[DFT (LDA)] greenockite (CdS), In on the Cd site (In_Cd), 1/18 substitution: theoretical largest eigenvalue gap in the neighborhood of the Fermi level = 0.751 eV, theoretical energy gap between occupied and unoccupied states = 0.000 eV [experimental value: undoped CdS (greenockite, P63mc): band gap = 2.4 eV]
[r2SCAN+rVV10] MoWSe2Te2 [P3m1], (0001) biaxial strain, ε∥ = +2.25%: theoretical largest eigenvalue gap in the neighborhood of the Fermi level = 0.761 eV, theoretical energy gap between occupied and unoccupied states = 0.761 eV
[DFT (LDA)] Al3InN4 [Pm], Sn on the In site (Sn_In), 1/4 substitution: theoretical largest eigenvalue gap in the neighborhood of the Fermi level = 1.907 eV, theoretical energy gap between occupied and unoccupied states = 0.000 eV
[DFT-r2SCAN] In6PAs5 [Pm]: theoretical largest eigenvalue gap in the neighborhood of the Fermi level = 0.212 eV, theoretical energy gap between occupied and unoccupied states = 0.212 eV
[PBE0@PBE] rutile SnO2, N on the O site (N_O), 1/32 substitution: theoretical largest eigenvalue gap in the neighborhood of the Fermi level = 3.535 eV, theoretical energy gap between occupied and unoccupied states = 3.535 eV, net spin magnetisation per cell = 1 μB [experimental value: undoped SnO2 (rutile, P42/mnm): band gap = 3.8 eV (powder, UV-vis-NIR diffuse reflectance)]
[DFT-r2SCAN] GaInAs2 [P3m1], Zn on the In site (Zn_In) (site 1 of 2), 1/8 substitution: theoretical largest eigenvalue gap in the neighborhood of the Fermi level = 0.232 eV, theoretical energy gap between occupied and unoccupied states = 0.000 eV [experimental value: Ga0.5In0.5As (alloy): band gap = 0.8 eV (polycrystal, 100 K, direct, n = 5e16 to 2.5e18 cm-3, photoconductivity)]
[HSEsol] SnSi3C4 [R3m], under -0.5% of biaxial strain in the (111) plane (on the ordered crystal's own axes): theoretical largest eigenvalue gap in the neighborhood of the Fermi level = 2.500 eV, theoretical energy gap between occupied and unoccupied states = 2.500 eV
[DFT-HSE06] BN, sheet: theoretical largest eigenvalue gap in the neighborhood of the Fermi level = 5.619 eV, theoretical energy gap between occupied and unoccupied states = 5.619 eV
[DFT-HSE06] Zn3HgS2Se2 [Pmm2]: theoretical largest eigenvalue gap in the neighborhood of the Fermi level = 1.703 eV, theoretical energy gap between occupied and unoccupied states = 1.703 eV
[HSE03] MoS2, freestanding sheet: theoretical largest eigenvalue gap in the neighborhood of the Fermi level = 2.136 eV, theoretical energy gap between occupied and unoccupied states = 2.136 eV
[DFT-PBE] cubic La2O3 [Ia-3], Y on the La site (Y_La) (site 2 of 2), 1/16 substitution: theoretical largest eigenvalue gap in the neighborhood of the Fermi level = 3.467 eV, theoretical energy gap between occupied and unoccupied states = 3.467 eV [experimental value: La2O3 (C-form, Ia-3): optical gap = 5.6 eV (film, onset of strong absorption, UV absorption edge)]
[optB88-vdW] MoWS2Se2 [Pm], P on the S site (P_S) (site 2 of 4), 1/8 substitution: theoretical largest eigenvalue gap in the neighborhood of the Fermi level = 0.468 eV, theoretical energy gap between occupied and unoccupied states = 0.000 eV [experimental value: MoWS2Se2 (alloy, P63/mmc): optical gap = 1.74 eV (nanostructure, UV-Vis absorbance)]
[rev-vdW-DF2] berndtite (SnS2) [P-3m1], Al on the Sn site (Al_Sn), 1/9 substitution: theoretical largest eigenvalue gap in the neighborhood of the Fermi level = 0.818 eV, theoretical energy gap between occupied and unoccupied states = 0.000 eV [experimental value: SnS2 (P-3m1): band gap = 2.1 eV (n-type)]
[DFT-PBEsol] ZnMgGe2O6 [R3], Ga on the Ge site (Ga_Ge) (site 1 of 2), 1/8 substitution: theoretical largest eigenvalue gap in the neighborhood of the Fermi level = 2.966 eV, theoretical energy gap between occupied and unoccupied states = 0.000 eV
[DFT-HSE06] HfSi5C6 [Pm]: theoretical largest eigenvalue gap in the neighborhood of the Fermi level = 2.025 eV, theoretical energy gap between occupied and unoccupied states = 2.025 eV
[DFT-PBEsol] Li6SbBi [R-3m], neutral Bi-on-Sb antisite defect (Bi_Sb), biaxially strained by -0.5% in the (0001) plane ({111} in cubic notation), cell of 32 atoms: theoretical largest eigenvalue gap in the neighborhood of the Fermi level = 0.402 eV, theoretical energy gap between occupied and unoccupied states = 0.402 eV
[DFT-PBE] ScGaN2 [P-4m2]: theoretical largest eigenvalue gap in the neighborhood of the Fermi level = 1.837 eV, theoretical energy gap between occupied and unoccupied states = 1.837 eV
[DFT (LDA)] Al2GaN3 [P2]: theoretical largest eigenvalue gap in the neighborhood of the Fermi level = 3.296 eV, theoretical energy gap between occupied and unoccupied states = 3.296 eV [experimental value: Al2GaN3 (alloy, P63mc): band gap = 4.87 eV (film, optical transmittance and reflectance)]
[GFN1-xTB (tight binding)] PbSi5N8 [R-3m], C substituting for N (next to 1 Pb and 3 Si), 1 in 16: theoretical largest eigenvalue gap in the neighborhood of the Fermi level = 1.484 eV, theoretical energy gap between occupied and unoccupied states = 0.000 eV
[DFT-r2SCAN] Mg4ZnO5 [R-3m], Cl substituting for O (site 3 of 3), 1 in 20: theoretical largest eigenvalue gap in the neighborhood of the Fermi level = 3.158 eV, theoretical energy gap between occupied and unoccupied states = 0.000 eV
[DFT-HSE06] Sn3S2Se4 [P3m1], neutral Se vacancy (site 4 of 4), 36-atom cell: theoretical largest eigenvalue gap in the neighborhood of the Fermi level = 0.678 eV, theoretical energy gap between occupied and unoccupied states = 0.678 eV
[HSE06@PBE] Mo2SSeTe2 [Cm]: theoretical largest eigenvalue gap in the neighborhood of the Fermi level = 0.961 eV, theoretical energy gap between occupied and unoccupied states = 0.961 eV
[DFT-r2SCAN] Si3CO8 [C2]: theoretical largest eigenvalue gap in the neighborhood of the Fermi level = 6.632 eV, theoretical energy gap between occupied and unoccupied states = 6.632 eV
[HSE06@PBE] In4TeSe2S [P3m1], neutral S-on-Te antisite, 32-atom cell: theoretical largest eigenvalue gap in the neighborhood of the Fermi level = 0.873 eV, theoretical energy gap between occupied and unoccupied states = 0.873 eV
[DFT-PBEsol] BaTe2O6 [P21/m], K on the Ba site (K_Ba), 1/4 substitution (remark: doubtful: it relaxed to a cell whose proportions differ from the given one's by over 8%): theoretical largest eigenvalue gap in the neighborhood of the Fermi level = 1.703 eV, theoretical energy gap between occupied and unoccupied states = 0.000 eV
[DFT (LDA)] ZnCsBP2O8 [P-1], As on the P site (As_P) (site 2 of 2), 1/4 substitution: theoretical largest eigenvalue gap in the neighborhood of the Fermi level = 4.411 eV, theoretical energy gap between occupied and unoccupied states = 4.411 eV
[vdW-DF-cx] AlSc2Y2N5 [Cm]: theoretical largest eigenvalue gap in the neighborhood of the Fermi level = 0.397 eV, theoretical energy gap between occupied and unoccupied states = 0.397 eV
[DFT-PBE] ScAlN2 [P3m1], neutral Sc-on-Al antisite, 36-atom cell: theoretical largest eigenvalue gap in the neighborhood of the Fermi level = 3.302 eV, theoretical energy gap between occupied and unoccupied states = 3.302 eV
[DFT-r2SCAN] Pb2ZrTiO6 [Amm2], neutral O vacancy (next to 2 Ti), 30-atom cell: theoretical largest eigenvalue gap in the neighborhood of the Fermi level = 1.336 eV, theoretical energy gap between occupied and unoccupied states = 1.079 eV
[PBE+D3(BJ)] MoW3Se8 [Pmm2]: theoretical largest eigenvalue gap in the neighborhood of the Fermi level = 0.812 eV, theoretical energy gap between occupied and unoccupied states = 0.812 eV
[DFT-PBEsol] TiO2-II [Pbcn], Cl on the O site (Cl_O), 1/16 substitution: theoretical largest eigenvalue gap in the neighborhood of the Fermi level = 2.471 eV, theoretical energy gap between occupied and unoccupied states = 0.000 eV [experimental value: TiO2 (Pbcn): optical gap = 3.18 eV (nanostructure, roughly, taken as an indirect gap, at an unstated temperature, by EELS and diffuse reflectance, on a nanocrystalline powder)]
[HSE06@PBE] ZrHf2Se6 [P-3m1], neutral Zr-on-Hf antisite defect (Zr_Hf), 36-atom supercell (remark: doubtful: the step to a band edge, which was taken from another method's bands, may not hold here): theoretical largest eigenvalue gap in the neighborhood of the Fermi level = 0.905 eV, theoretical energy gap between occupied and unoccupied states = 0.905 eV